## Sc3Pd7Si4 in C2/m
r2SCAN results
volume per atom: 15.8 Å³/atom

## BiGaO3 in R3c, No. 161
r2SCANh results
static dielectric constant: 35.5

## monoclinic NaNiO2
r2SCAN+U results
largest site-resolved magnetic moment: 0.99 Bohr magnetons
magnetic polarization J: 0.00 T
energy advantage of parallel spin alignment over the best alternative arrangement: -4 meV per magnetic atom
experiment: ordered moment = 1 μB (monoclinic Jahn-Teller distorted layered structure, powder, for Ni, neutron diffraction)

## Mg2CdTe3 in Cc, No. 9
r2SCAN results
max. principal κ_L (300 K, BTE, r2SCAN): 5.54 W/(m·K)

## AgHgAsS3 in Cc
r2SCAN+rVV10 results
bulk modulus K: 41 GPa

## hP16-WB3
r2SCAN results
volume per atom: 9.2 Å³/atom

## HfSnO4 in Cmmm
r2SCAN results
ω_max(Γ) without LO-TO splitting: 778 cm^-1
position of the strongest Raman peak between 120 and 400 cm⁻¹: 128 cm^-1
scattering efficiency S of the strongest band at Raman shifts from 120 to 400 cm⁻¹: 1.4 10⁻⁹ per cm and steradian
integrated intensity of the strongest Raman peak between 120 and 400 cm⁻¹ relative to the whole spectrum: 1 %
total Raman efficiency S_tot in the 120–400 cm⁻¹ window without LO lines: 1.9 10⁻⁹ per cm and steradian

## ordered MgTe0.75S0.25 in Pmm2, No. 25
perturbation theory (r2SCAN) results
ε_inf specified in the AMSET settings: 4.8

## ZnMnTi2O6 in R3, No. 146, start: r²SCAN
spin-polarised G0W0@r2SCAN results
lowest empty d level relative to the conduction band minimum (G0W0 on top of r²SCAN): 0.00 eV

## Zr2AsTe in R3m, No. 160, (01-15)-oriented surface
r2SCAN results
γ_surf: 0.63 J/m²

## L10 MnPd in P4/mmm
r2SCAN results
density ρ: 9.09 g/cm³
ΔE vs. competing phases: -79 meV per atom
cohesive energy: 4.21 eV per atom
density of states at the Fermi level: 0.12 per eV per atom

## Ca4Nb2O9 in P-3c1, No. 165
HSE06 results
volume per atom: 13.4 Å³/atom

## wurtzite-derived MgGeN2
r2SCAN results
calculated E_P at the smallest direct gap: 3.87 eV

## Mn7InN2 in P4/mmm, No. 123
r2SCAN+DMFT at 600 K with no U on the anions and a fixed double counting results
T_vis of a 10 nm metal film from DMFT: 26 %
band gap in the paramagnetic state (DMFT optics): 0.0 eV
conductivity spectral weight from 0 to 0.5 eV in DMFT, normalised to its band-theory value: 58 %
DMFT absorption coefficient at 5000 nm: 20.3 per μm
R(5000 nm) from DMFT: 78 %
flat-surface solar absorptivity calculated by DMFT: 44.7 %

## Tb2PdSb4 in P-4m2, No. 115
r2SCAN results
volume per atom: 26.1 Å³/atom

## Ca2PbSnTe4 in R-3m, No. 166
r2SCAN+rVV10 results
density ρ: 5.79 g/cm³
ΔE vs. competing phases: 39 meV per atom
cohesive energy: 3.74 eV per atom

## LaSeBr in P21/c, temperature: 300
Boltzmann equation in r2SCAN+rVV10 results
BTE-calculated mean phonon thermal conductivity κ_ph at 300 K using the r²SCAN functional: 1.13 W/(m·K)
vdW-corrected r2SCAN phonon thermal conductivity κ_ph in the direction of poorest heat conduction at 300 K: 0.80 W/(m·K)
ratio of the largest to the smallest principal lattice thermal conductivity at 300 K in r2SCAN with van der Waals interactions: 1.8
mean phonon Γ/ω (r2SCAN+vdW, 300 K): 2.6 %
r2SCAN BTE coherent share of κ_lat at 300 K: 14.00 %

## NiAs-type ScTe in P63/mmc, (10-11) surface
r2SCAN+rVV10 results
γ_surf: 0.97 J/m²

## ScW2Al4 in I4/mmm, No. 139
r2SCAN results
volume per atom: 16.5 Å³/atom

## La2NiSi in Pmc2_1, No. 26
r2SCAN+rVV10 results
density ρ: 6.35 g/cm³
ΔE vs. competing phases: 37 meV per atom
cohesive energy: 5.11 eV per atom
density of states at the Fermi level: 0.55 per eV per atom

## Ca2LaRuO6 in Pc, No. 7, temperature: 300, mass of: Ca, mass: 76.5
Boltzmann equation in r2SCAN, with Ca's mass set to 76.5 results
remark: without scattering by spins
phonon thermal conductivity along the b axis at T = 300 K from r²SCAN Boltzmann transport calculations with the mass of one atomic species modified: 2.26 W/(m·K)
phonon thermal conductivity in the c direction at 300 K from the BTE with r2SCAN force constants and one element assigned a different mass: 2.34 W/(m·K)

## UMn in Fd-3m
PBEsol results
net magnetic moment μ: 0.49 Bohr magnetons per atom

## CuCdGaS3 in Cm, No. 8
phonons at Γ and the response to a field (r2SCAN) results
low-frequency dielectric constant used as input to AMSET: 10.3
effective polar optical phonon energy: 34 meV

## Bi2CuSe3Cl in C2/m, temperature: 900, bands: hse06, carriers: electrons, doping: 19
r2SCAN's bands fitted to HSE06's (with spin-orbit coupling) results
energy gap E_g of the band structure used, at the HSE06+SOC level: 0.66 eV